Simulation summary

Sc5S2 (C2/c), (001) surface, 15.5 Å film by HSE12s → calculated band gap 0.00 eV
Pd4TaMg3(110) surface (P4/mmm, #123), film 8.3 angstroms in thickness by HSE12s → calculated band gap 0.00 eV
Fe3Sn (P63/mmc) by PBEsol+DMFT → calculated band gap 0.00 eV
TaBa2N3 (C2/c, #15) by DFT-PBEsol → calculated band gap 2.01 eV
Zn4Rh4MgLi3 (Cm, #8) by r2SCAN+SOC → calculated band gap 0.00 eV
TiNb3 (Fm-3m), (110) surface, 13.8 Å film by r2SCAN+SOC → calculated band gap 0.00 eV
Al3Cu2Ta3(11-20) surface (P3m1, #156), film 10.9 angstroms in thickness by HISS → calculated band gap 0.00 eV
lithium aluminum diselenide (LiAlSe2) (I-42d, #122) by GW (G0W0 from HSE06) → calculated band gap 4.71 eV; vs measured: LiAlSe2 (Pna21): band gap = 3.6 eV (powder, optical band gap)
dimagnesium tricarbide (Mg2C3) (C2/m, #12), (100) surface plane, film 9.3 angstroms in thickness by DFT-HSE06 → calculated band gap 1.61 eV
Ca2RhGeSn (C2/m, #12) by DFT-r2SCAN → calculated band gap 0.00 eV
BaCa2P2 (P-3m1), (10-11) surface, 14.5 Å film by DFT (LDA) → calculated band gap 1.33 eV
Y6AuSe5 (C2/m) by DFT-PBEsol → calculated band gap 0.00 eV
Ti6SnGePt (P-6, #174) by LAK → calculated band gap 0.00 eV
ordered Ba0.75Ca0.25Te0.5Se0.5 (Cmmm, #65) by M06 → calculated band gap 3.08 eV
MgGa2GeN4 (I-42m) by DFT-HSE06 → calculated band gap 3.43 eV
Ta3HfSi2(110) surface (Fmm2, #42), film 6.6 angstroms in thickness by HISS+SOC → calculated band gap 0.00 eV
caesium silver bismuth chloride (Cs2AgBiCl6) (I4/m, #87) by DFT-HSE06 → calculated band gap 2.75 eV; vs measured: Cs2AgBiCl6 (cubic double perovskite, Fm-3m): band gap = 2.77 eV (powder, optical absorption)
V3Ti2Si4(100) surface (P2_1/c, #14), film 12.1 angstroms in thickness by HISS → calculated band gap 0.00 eV
YScAgCu (P4mm), (110) surface, 11.9 Å film by DFT-PBEsol → calculated band gap 0.00 eV
Zn3SSe2(100) surface (I-4m2, #119), film 3.9 angstroms in thickness by HISS+SOC → calculated band gap 3.87 eV
GaNbF6, thin film exposing the (001) face, with a thickness of about 13 Å, orientation given in the ordered crystal's own axes by MS1 → calculated band gap 3.02 eV
CoAc4Cl5(100) surface (Immm, #71), film 8.0 angstroms in thickness by DFT-HSE06 → calculated band gap 0.44 eV
scheelite-type LuVO4 (I41/a) by DFT-PBEsol → calculated band gap 2.50 eV; vs measured: LuVO4 (I41/amd): band gap = 3.79 eV (normal-incidence reflectance maximum)
MnP-type vanadium(II) sulfide by HISS → calculated band gap 0.00 eV